DFT results

HfZrPt2AlBi [I-4], +2% uniaxial strain along [001] / revPBE0 / theoretical smallest direct gap: 1.835 eV
CdBr2 [I-42d] / GAM / theoretical smallest direct gap: 2.435 eV; vs observed: CdBr2 (R-3m): band gap 4.5 eV
Cl1 I3 Sn1 [P63mc] / HSE06+D3 / theoretical smallest direct gap: 2.687 eV
Ag2 Si1 Sn1 Te4 [P1], +1.5% axial strain in the [010] direction / HSE06 / theoretical smallest direct gap: 0.771 eV
Mg4 O12 Ti1 Zr3 [P4/mmm], under an applied pressure of 2 GPa / PBEsol / theoretical smallest direct gap: 0.783 eV
C10H10Cl2CdN6O2 [P-1], -1.2% biaxial strain in the (001) plane / r2SCANh / theoretical smallest direct gap: 3.723 eV
C32H30O8S2 [P-1], under an applied pressure of 1.5 GPa / v2-sregTM / theoretical smallest direct gap: 0.747 eV
Ge3 O8 Sr2 [C2/m] / PBEsol+D3 / theoretical smallest direct gap: 3.208 eV
Al3 Ga1 P4 [Pmm2], -1.5% (100) biaxial strain / HSE06 / theoretical smallest direct gap: 2.080 eV
Cu2 Ga1 In1 O4 [P-6m2] / AM05 / theoretical smallest direct gap: 0.847 eV
Se [C2221], +1% uniaxial strain along [100] / evGW0@r2SCAN / theoretical smallest direct gap: 2.275 eV; vs observed: unstrained Se (P3221): smallest direct gap 1.95 eV (at an unstated temperature)
ZrHf2GeO8 [Cm], on the lattice of ZrTi2GeO8 / HSE06 / theoretical smallest direct gap: 6.119 eV
Cu1 F6 Rb1 [R-3] / GW (G0W0@r2SCAN) / theoretical smallest direct gap: 4.121 eV
C2 Mg1 [P42/mnm], +1.5% (100) biaxial strain / HLE17 / theoretical smallest direct gap: 3.644 eV
Bi2 Te3 [R-3c] / LDA / theoretical smallest direct gap: 0.574 eV; vs observed: Bi2 Te3 (R-3m): smallest direct gap 0.18 eV
Ge1 Si6 Sn1 [I-4], +1.2% (100) biaxial strain / CAM-B3LYP / theoretical smallest direct gap: 3.639 eV
beta-Ga2Se3 / LDA / theoretical smallest direct gap: 0.987 eV; vs observed: band gap 1.98 eV (β, 300 K, electrical)
alpha-PbF2 [Pnma] / HSE06 / theoretical smallest direct gap: 5.869 eV; vs observed: PbF2 (CaF2 type, Fm-3m): band gap 5.0 eV (approximate)
Ag2CuPO4 [P1] / PBEsol / theoretical smallest direct gap: 0.943 eV
Cl4 Ga1 Hg1 [P-1], uniaxial ε_[100] = +2.4%, ε⊥ = 0 / GW (G0W0@r2SCAN) / theoretical smallest direct gap: 5.393 eV
C8H20Cu2I2N4S4 [P-1], +0.75% (010) biaxial strain / rVV10 (remark: doubtful: the cell isn't fully relaxed) / theoretical smallest direct gap: 1.955 eV
Hg1 Te7 Zn6 [R3m] / HSE06 / theoretical smallest direct gap: 1.384 eV
KTaN2 [Fd-3m] / PBEsol / theoretical smallest direct gap: 1.408 eV; vs observed: KTaN2 (Pbca): band gap 2.5 eV (powder, diffuse reflectance)
Al5Sb3Se3 [Pmm2], +1.6% uniaxial strain along [010] / RS-DDH / theoretical smallest direct gap: 1.490 eV
Al1 As3 Ga3 P1 [Pmm2], cell parameters taken from Ga3AlPSb3 / HSE06 / theoretical smallest direct gap: 0.461 eV
SrCdYTaO6 [F-43m], on the lattice of SrMgYTaO6 / HSE06 / theoretical smallest direct gap: 3.675 eV / hole mass (harmonic mean over directions): 0.551 m_e
rhombohedral LaAlO3 [R-3c], +1.5% shear deformation between [0001] and [11-20] / PBEsol / theoretical smallest direct gap: 3.834 eV; vs observed: unstrained LaAlO3 (perovskite, R-3c): band gap 5.6 eV
Hf2 S1 Se7 Zr2 [P3m1], +3% equibiaxial strain in (0001), other strain components zero / HSE06 / theoretical smallest direct gap: 1.815 eV
Cd4 Se7 Te1 Zn4 [P3m1], +2.25% shear deformation between [11-20] and [0001] / HSE06 / theoretical smallest direct gap: 0.743 eV / energy relative to the unstrained cell: 0.698 meV/atom / shear stress: 0.371 GPa
Bi1 S3 Sb3 Te3 [Pm] / rMS-RPBEl (remark: doubtful: the gap is so narrow that the bands may be crossed or inverted) / theoretical smallest direct gap: 0.310 eV
Hg3 Te5 Zn2 [I-4m2], cell parameters taken from Cd2Hg3Te5 / B3LYP / theoretical smallest direct gap: 0.545 eV
Ag1 Hg1 K1 S2 [C2/m], -3% (010) biaxial strain / GW (G0W0@HSE06) / theoretical smallest direct gap: 1.524 eV